C8H6CdClN3O3S (P21): theory against experiment

Volume: calculated: r2SCAN+rVV10 11.29 Å³/atom | lab: 11.54 Å³/atom (100 K, diffraction)